[GFN1-xTB (tight binding)] rutile TiO2 [P42/mnm], +1.5% biaxial strain in the (001) plane: volume = 9 Å³/atom [lab value: unstrained TiO2 (P42/mnm): volume 10.41 Å³/atom (diffraction)]
[GGA-PBEsol] WTi3Si4 [Pmm2], +1% biaxial strain in the (010) plane: lattice constant a = 3.001 Å, lattice constant b = 8.064 Å, lattice constant c = 4.863 Å, density = 6.205 g/cm³, mean distance to the nearest neighbour = 2.608 Å, shortest distance from Si to its first shell of neighbours = 2.588 Å
[LAK] tetragonal SnSrTi2O6 [No. 99] (remark: doubtful): hole mass (harmonic mean over directions) = 0.771 m_e
[GGA-PBEsol] orthorhombic ordered Zr0.25Hf0.75O2 [No. 47]: formation energy = -3.6 eV/atom
[GGA-PBEsol] tetragonal Pb2HfRuO6 [No. 87], (110) in-plane biaxial strain of +2.4%, no out-of-plane cell relaxation: density of states within about 0.2 eV of the Fermi level = 0.306 states/eV per atom, spin polarisation near the Fermi level = -91.72 %, largest spin moment on one atom = 1.364 μB, mean in-plane stress, positive in tension = 9.627 GPa
[GGA-PBEsol] wurtzite ZnTe [No. 186], (0001) plane strained biaxially by +3%: strain normal to the (0001) plane = -1.563 %
[revTPSS] TiW2MoS8 [P3m1], +1.5% uniaxial strain along [11-20]: density of states within about 0.4 eV of the Fermi level = 0.132 states/eV per atom
[revTPSS] rhombohedral Zr3Mo3Si2 [No. 155], (0001) plane strained biaxially by +2%: calculated band gap = 0.0 eV
[GGA-PBE] CdHgZn2S4 [P3m1]: formation energy = -0.6 eV/atom
[GGA-PBE] CdZn3O4 [Amm2], +3% biaxial strain in the (001) plane (remark: without LO-TO splitting): highest zone-center phonon = 500 cm-1
[GGA-PBEsol] chalcopyrite MgSiN2 [I-42d]: formation energy = -1.2 eV/atom
[r2SCAN meta-GGA] monoclinic ordered In0.5Ga0.5P0.5Sb0.25As0.25 [No. 6], Pm atomic arrangement with 62% mixed pairs: lattice constant a = 6.817 Å, lattice constant b = 4.163 Å, lattice constant c = 7.217 Å, density = 5.088 g/cm³, mean distance to the nearest neighbour = 2.462 Å
[r2SCAN meta-GGA] soda niter (NaNO3): calculated smallest direct gap = 3.935 eV
[PET-OMat-S (machine-learned potential)] cubic LiMgPdSn [No. 216]: shear modulus (Hill average) = 32.55 GPa, Young's modulus (Hill average) = 85.02 GPa, elastic constant C11 = 89.33 GPa, elastic constant C12 = 64.96 GPa, elastic constant C44 = 61.26 GPa, Poisson's ratio (Hill average) = 0.306
[GGA-PBE] monoclinic AsAl2BN4 [No. 6]: hole mass (harmonic mean over directions) = 1.287 m_e
[GGA-PBE] trigonal ordered ZnS0.5Se0.5 [No. 156]: lattice constant a = 3.951 Å, lattice constant c = 12.94 Å, density = 4.590 g/cm³, mean distance to the nearest neighbour = 2.399 Å
[MEAM (force field)] monoclinic Co2Ni5Al7 [No. 10], (010) in-plane biaxial strain of +2.4%, no out-of-plane cell relaxation: energy relative to the unstrained cell = 14.05 meV/atom, mean in-plane stress, positive in tension = 7.358 GPa
[PW91] orthorhombic ordered FeS0.25Te0.75 [No. 38]: magnetic moment = 0.9 μB/atom
[GGA-PBEsol] monoclinic ordered HfPtS3.5Se0.5 [No. 8]: formation energy = -1.0 eV/atom
[GGA-PBEsol] FeCoGeSi [P21], +1.5% biaxial strain in the (001) plane (remark: doubtful): density of states within about 0.2 eV of the Fermi level = 0.419 states/eV per atom, spin polarisation near the Fermi level = -53.54 %
[GGA-PBE] orthorhombic V3GaSn [No. 62]: formation energy = 0.1 eV/atom
[PET-OMat-S (machine-learned potential)] hexagonal MoNbCo6 [No. 187]: formation energy = -0.1 eV/atom
[PET-OMat-S (machine-learned potential)] tetragonal ordered PbZr0.5Ti0.5O3 [No. 99], (001) plane strained biaxially by -2.4% (remark: without LO-TO splitting): highest zone-center phonon = 823 cm-1
[GGA-PBE] tetragonal Fe3Co3Ni4 [No. 99], ε_[001] = +2%, uniaxial: volume = 11 Å³/atom
[GGA-PBE] monoclinic ordered Zr2AlSb0.5P0.5 [No. 6], (001) plane strained biaxially by +3%: density of states within about 0.2 eV of the Fermi level = 0.322 states/eV per atom, energy relative to the unstrained cell = 18.37 meV/atom, mean in-plane stress, positive in tension = 4.889 GPa
[GGA-PBE] orthorhombic GeF2 [No. 19], ε_[001] = +3%, uniaxial: electron effective mass = 1.15 m_e
[PET-OMAD-S (machine-learned potential)] cubic Na3PSe4 [I-43m] (remark: without LO-TO splitting): highest zone-center phonon = 396 cm-1
[PET-OMat-S (machine-learned potential)] fluorite-type CoSi2, (001) plane strained biaxially by -4.5%: lowest optical phonon at the zone centre (negative if imaginary) = 273.2 cm⁻¹
[PET-OMat-S (machine-learned potential)] monoclinic HfSi3C2Ge2 [No. 6]: bulk modulus = 117 GPa
[r2SCAN+rVV10] buetschliite (K2CaC2O6), (10-10) in-plane biaxial strain of -3%, no out-of-plane cell relaxation: calculated band gap = 5.2 eV
[GGA-PBE] PbGe3 [P-4m2]: density of states within about 0.2 eV of the Fermi level = 0.114 states/eV per atom
[GGA-PBEsol] RuO2 [P42/mnm], -2.4% biaxial strain in the (001) plane: density of states within about 0.2 eV of the Fermi level = 0.522 states/eV per atom, energy relative to the unstrained cell = 17.39 meV/atom, mean in-plane stress, positive in tension = -11.39 GPa